DFT results

1. GeCu₂O₄ (No. 15): PBEsol+SOC largest spin moment on one atom 0.545 μB, largest orbital moment on one atom, in size 0.033 μB [experiment: GeCu2O4 (I41/amd): ordered moment 0.89 μB (for Cu, 2 K, neutron powder diffraction)]